DFT results

## 2H-S₂Ta in P6₃/mmc
PBE+D3(BJ) results
energy of formation: -1.19 eV per atom
experiment: formation enthalpy -354 kJ/mol (powder, Kubaschewski's thermochemical tables)

## AlO in F-43m
DFT (LDA) results
calculated band gap: 0.00 eV

## orthorhombic Cu₂FeSiTe₄ in Fmm2
DFT (PBEsol) results
net moment: 0.00 μB per atom

## cubic InO₃Sc in Pm3̄m
DFT (r2SCAN) results
bulk modulus: 144 GPa